Calculated properties

1. monoclinic GaCaH5 (P21): DD-r2SCANH+SOC calculated lowest direct band-gap energy E_dir 5.009 eV
2. orthorhombic Ni5Nb (Cmmm): MACE-MPA-0 (machine-learned potential) (remark: without LO-TO splitting) maximum zone-center phonon frequency (no LO-TO splitting) 251 1/cm
3. tetragonal AuPd3Ca8 (P422): hybrid DFT (HSE06) V/N 28.8 Å³ per atom
4. Ba3Ca (P4/mmm), on the lattice of Ba3Sr: hybrid DFT (HSE06) average Fermi velocity 2.002 10⁵ m/s
5. orthorhombic scandium monogermanide (ScGe) (Cmcm): DFT (r2SCAN) crystallographic density Dx 5.123 g/cm3, mean nearest-neighbour distance 2.687 angstrom, a 4.010 angstrom, b lattice parameter 10.09 angstrom, c 3.768 angstrom, mean distance between the scandium site and the 7 closest atoms 2.858 angstrom; vs measured: a = 4.007, b = 10.06, c = 3.762 Å (powder, diffraction, on the paper's own axes)
6. hexagonal silver monofluoride (AgF) (P63/mmc), +1.2% biaxial strain parallel to (0001): DFT (LDA) (remark: doubtful: it relaxed to a cell whose proportions differ from the given one's by over 8%) density of states within about 0.2 eV of the Fermi energy 0.321 states/eV per atom, average Fermi velocity 1.478 10⁵ m/s, strain energy Es 0.622 meV atom⁻¹, average in-plane stress (tensile positive) 0.981 GPa
7. rhombohedral MnCr3Hf2 (R-3m), +1.2% [11-20] uniaxial strain: PET-OMat-S (machine-learned potential) strain energy Es 1.036 meV atom⁻¹, uniaxial tensile stress (negative in compression) 1.956 GPa
8. cubic Ti3Te (Pm-3n): DFT (PBEsol) formation enthalpy -0.41 eV/atom
9. L12 CuPd3: r2SCAN+SOC density of states within about 0.4 eV of the Fermi energy 0.919 states/eV per atom
10. trigonal Mg2BaN2 (P-3m1): HSEsol calculated E_gap 1.87 eV
11. CsBiN (C2/m): DFT (r2SCAN) density of states within about 0.2 eV of the Fermi energy 0.552 states/eV per atom
12. monoclinic KCsO2Cl (Cm): DFT (PBEsol) B0 18 GPa
13. C2H3AgClN (P21/m): rVV10 calculated lowest direct band-gap energy E_dir 3.160 eV
14. orthorhombic B2Al2N3As (Pmm2): DFT (PBEsol) density of states within about 0.2 eV of the Fermi energy 0.181 states/eV per atom
15. orthorhombic Nb3ZrCN3 (Amm2): DFT (r2SCAN) a 3.176 angstrom, b lattice parameter 8.988 angstrom, c 6.327 angstrom, crystallographic density Dx 7.797 g/cm3, mean nearest-neighbour distance 2.179 angstrom
16. orthorhombic Al3PdSr (Fmm2): r2SCAN+SOC V/N 20.9 Å³ per atom
17. Na3NbS2Se2 (Fmm2): OFR2 formation enthalpy -1.12 eV/atom
18. tetragonal BiMgK (P4/nmm), at 8 GPa: QSGW calculated lowest direct band-gap energy E_dir 2.173 eV; vs measured: BiMgK (P4/nmm) at ambient pressure: band gap 0.02 eV (single crystal, 5.2 K, scanning tunnelling spectroscopy)
19. rhombohedral AlNb2C (R-3m): hybrid DFT (HSE06) density of states within about 0.2 eV of the Fermi energy 0.438 states/eV per atom, average Fermi velocity 5.034 10⁵ m/s
20. orthorhombic FeVNb (Imma), -2.4% biaxial strain parallel to (010): DFT (PBEsol) calculated E_gap 0.00 eV
21. trigonal tin monotelluride (SnTe) (P3m1): RPA@r2SCAN formation enthalpy -0.20 eV/atom; vs measured: SnTe (Fm-3m): formation enthalpy -61.3 kJ/mol (298 K)
22. hexagonal TaYB4 (P6/mmm): PET-OMat-S (machine-learned potential) lowest zone-centre optic mode frequency (negative when imaginary) 165.6 1/cm
23. trigonal Al2MoTi3 (P-3m1): SCAN+rVV10 density of states within about 0.2 eV of the Fermi energy 0.399 states/eV per atom
24. NiCu3Al2 (Cmmm): r2SCAN+rVV10 density of states within about 0.2 eV of the Fermi energy 0.354 states/eV per atom